According to r2SCAN+U, La2NiCoO6 in R-3 has a calculated minimum direct band gap of 1.11 eV.

According to r2SCAN+rVV10, NaMo2Te4F in P63/mmc has a calculated minimum direct band gap of 1.07 eV.

According to hybrid DFT (HSE06), Ba2BiScO6 in Fm-3m, no. 225 has a calculated minimum direct band gap of 3.69 eV, a density of 7.11 g/cc and a decomposition energy ΔE_d (compound minus competing phases) of -83 meV/atom.

At the hybrid DFT (HSE06) level, Na2PdSb2 in Cmcm, no. 63 shows a calculated minimum direct band gap of 0.62 eV and a bandgap calculated with spin–orbit coupling (SOC) of 0.61 eV.

At the hybrid DFT (HSE06) level, Cs2AgGaF6 in P6_3mc, no. 186 shows a calculated minimum direct band gap of 4.93 eV.

According to hybrid DFT (HSE06), K3WO3(PO4) in C2/m, no. 12 has a calculated minimum direct band gap of 5.85 eV.

According to DFT (r2SCAN), Tl2Ba2O3 in I2_13, no. 199 has a calculated minimum direct band gap of 0.89 eV.

According to r2SCAN+rVV10, Hg2UO4 in P2/m has a calculated minimum direct band gap of 2.15 eV.

According to hybrid DFT (HSE06), Sr3Au2O6 in Pmmm, no. 47 has a calculated minimum direct band gap of 3.44 eV.

At the hybrid DFT (HSE06) level, Li2CdSe2 in P3m1 shows a calculated minimum direct band gap of 2.08 eV.

According to hybrid DFT (HSE06), Ge2SiH in P-1 has a calculated minimum direct band gap of 1.16 eV.

At the HSE06+D3 level, antimony telluride iodide in R3m, no. 160 shows a calculated minimum direct band gap of 1.05 eV, a density of 6.14 g/cc and a decomposition energy ΔE_d (compound minus competing phases) of 21 meV/atom. Measurements on SbTeI (orthorhombic) find a density of 5.96 g/cm³ (X-ray density).

At the hybrid DFT (HSE06) level, SrSiP2 in I-42d, no. 122 shows a calculated minimum direct band gap of 1.82 eV.

At the hybrid DFT (HSE06) level, Pb2TeO5 in C2/c shows a calculated minimum direct band gap of 3.65 eV.

At the DFT (r2SCAN) level, Mg2BiBr in R-3m shows a calculated minimum direct band gap of 0.89 eV.

At the hybrid DFT (HSE06) level, Ga2As2Te5 in P-3m1, no. 164 shows a calculated minimum direct band gap of 0.71 eV.

At the hybrid DFT (HSE06) level, Na2LuScO4 in P2/m, no. 10 shows a calculated minimum direct band gap of 5.86 eV, a density of 5.50 g/cc and a decomposition energy ΔE_d (compound minus competing phases) of 14 meV/atom.

According to DFT (r2SCAN), CaNb2O4 in Pbcm, no. 57 has a calculated minimum direct band gap of 1.78 eV.

At the hybrid DFT (HSE06) level, K2PdTe2 in Immm, no. 71 shows a calculated minimum direct band gap of 1.93 eV.

According to hybrid DFT (HSE06), Li2SrTe2 in P-3m1, no. 164 has a calculated minimum direct band gap of 3.80 eV, a density of 4.13 g/cc and a decomposition energy ΔE_d (compound minus competing phases) of 3 meV/atom.

According to hybrid DFT (HSE06), RbGeH3 in P21/m has a calculated minimum direct band gap of 3.30 eV.

At the DFT (r2SCAN) level, MgGeN2 in Pmc21 shows a calculated minimum direct band gap of 2.57 eV. When MgGeN2 (Pna21) is measured, the band gap is 4.28 eV (film, optical transmittance).

According to hybrid DFT (HSE06), LiMgZn3P3 in Cm, no. 8 has a calculated minimum direct band gap of 2.11 eV.

According to DFT (r2SCAN), Ba5Nd6O5(BO3)6 in R3m, no. 160 (remark: 4f levels left out) has a calculated minimum direct band gap of 3.98 eV.